Calculated properties

- InAsS2 (P-6m2, hexagonal): DFT (PBEsol) formation energy from the elements 0.03 eV per atom
- ordered Sb2Se1.5Te1.5 (Pm, monoclinic), ε_[100] = -1%, uniaxial: PBE+D3(BJ) longest Sb–X distance (X = first-shell neighbor) 3.539 Å, average transverse strain 0.427 %
- Na4I3Cl (Pm-3m): PET-MAD-S 1.6+D3(BJ) (machine-learned potential) minimum optical phonon frequency ω_min at the Γ point (imaginary modes negative) -62.87 cm⁻¹
- InBN2 (P-6m2): rev-vdW-DF2 D_calc 4.406 g cm⁻³, nearest-neighbor distance averaged over all atoms 1.879 Å, unit-cell edge length a 3.254 Å, mean distance d_avg of the 3 nearest atoms from the In site 1.879 Å
- wurtzite LiCl, under 4 GPa pressure: DFT (PBE) mean atomic volume 18.5 Å³/atom [lab value: LiCl (Fm-3m) at ambient pressure: volume 17.00 Å³/atom (diffraction)]
- PtCo3GeSi3 (R3, rhombohedral): r2SCAN meta-GGA (remark: doubtful: it includes the strain energy of another functional's geometry) formation energy from the elements -0.29 eV per atom
- Ge5Si (P2/m, monoclinic): GFN1-xTB (tight binding) minimum optical phonon frequency ω_min at the Γ point (imaginary modes negative) 50.70 cm⁻¹
- tetragonal La2CoO4 (I4/mmm), no spin: DFT (PBEsol) (remark: doubtful: the average over energy may be far from the value at the Fermi level itself, and can even change the other way) electronic density of states near the Fermi level (within about 0.4 eV) 0.355 states/eV per atom
- HfSnS4 (I4_1/a, tetragonal): DFT (PBE) theoretical bandgap energy 0.19 eV
- AgCuBr2 (P3m1): GFN1-xTB (tight binding) G_Hill 7.32 GPa, isotropic Young's modulus in the Voigt–Reuss–Hill (VRH) scheme 20.76 GPa, elastic modulus C11 49.57 GPa, elastic modulus C12 35.10 GPa, elastic modulus C13 35.97 GPa
- AgCu2Sn (Pm, monoclinic): SevenNet-l3i5 (machine-learned potential) mean atomic volume 16.2 Å³/atom
- ordered CdS0.75Se0.25 (R-3m, rhombohedral), under 1.5 GPa pressure: DFT (PBE) (remark: doubtful) electronic density of states near the Fermi level (within about 0.2 eV) 0.073 states/eV per atom
- Ni2Cu3Al3 (P-6m2, hexagonal): DFT (PBE) formation energy from the elements -0.27 eV per atom
- CsCl-type VRu: DFT (PBEsol) electronic density of states near the Fermi level (within about 0.2 eV) 1.517 states/eV per atom, average v_F 3.091 10⁵ m/s, orientationally averaged unscreened plasma frequency 6.046 eV, ρ × λ (directional average) 5.056 10⁻¹⁶ Ω m²
- HfPtGe2 (Pmn2_1, orthorhombic), biaxially strained by -2% in the (001) plane: r2SCAN meta-GGA longest Ge–X distance (X = first-shell neighbor) 2.773 Å, relative change in the (001) interplanar spacing 2.164 %
- LiSrTiH6 (F-43m, cubic), ε_[111] = -1%, uniaxial: AM05 maximum local spin moment 0.780 Bohr magnetons
- omeiite (OsAs2) (Pnnm), +0.5% biaxial strain in the (010) plane: DFT (PBEsol) unit-cell edge length a 5.455 Å, b lattice parameter 6.182 Å, c-axis length 3.025 Å, D_calc 11.07 g cm⁻³, nearest-neighbor distance averaged over all atoms 2.443 Å, minimum first-shell coordination distance d_min of Os 2.443 Å [lab value: OsAs2 (Pnnm): a = 5.412, b = 6.19, c = 3.013 Å (on the paper's own axes); unstrained OsAs2 (loellingite, Pnnm): density 11.191 g/cm³]
- P, free-standing 2D crystal: DFT (PBEsol) nearest-neighbor distance averaged over all atoms 2.213 Å, z_max − z_min of the atomic positions 2.113 Å, unit-cell edge length a 3.284 Å, b lattice parameter 4.436 Å, mean distance d_avg of the 3 nearest atoms from the P site 2.221 Å
- Ba2LaNbO6 (C2/m, monoclinic), biaxially strained by -3.6% in the (001) plane: r2SCAN meta-GGA (remark: without LO-TO splitting) top zone-centre optical mode 783 cm⁻¹
- KH2PO3S (Cm, monoclinic): DFT (PBEsol) static relative permittivity 6.9
- cubic InP (F-43m, cubic), ε_[001] = +0.8%, uniaxial: PBE+D3(BJ) mean atomic volume 25.6 Å³/atom [lab value: unstrained InP (F-43m): volume 25.41 Å³/atom (diffraction)]
- LuGa2AlO6 (Cm, monoclinic): DFT-LDA (remark: doubtful) m_h* (harmonic average over directions) 1.010 m₀
- ordered NiGe0.25Si0.75 (R3, rhombohedral): DFT (PBEsol) D_calc 7.045 g cm⁻³, nearest-neighbor distance averaged over all atoms 2.360 Å, unit-cell edge length a 6.363 Å, c-axis length 7.899 Å, mean distance d_avg of the 13 nearest atoms from the Ni site 2.588 Å
- klockmannite CuSe (P63/mmc): DFT-LDA electronic density of states near the Fermi level (within about 0.4 eV) 0.311 states/eV per atom